compound; symmetry; system; functional; net moment [μB/atom]; experiment
VFeIrGe; F-43m; on the lattice of VFeCoGe; DFT (LDA); 0.44; -
tetragonal Ni2NaF6; P42nm; -; PBE+U; 0.00; -
trigonal GeReS2Se2; P3m1; -; DFT (LDA); 0.12; -
cubic NiRbF3; Pm-3m; -; PBEsol+U; 0.00; NiRbF3 (P63/mmc): net moment = 0.151 μB/atom (at 4.2 K, from the saturation magnetisation, on a single crystal)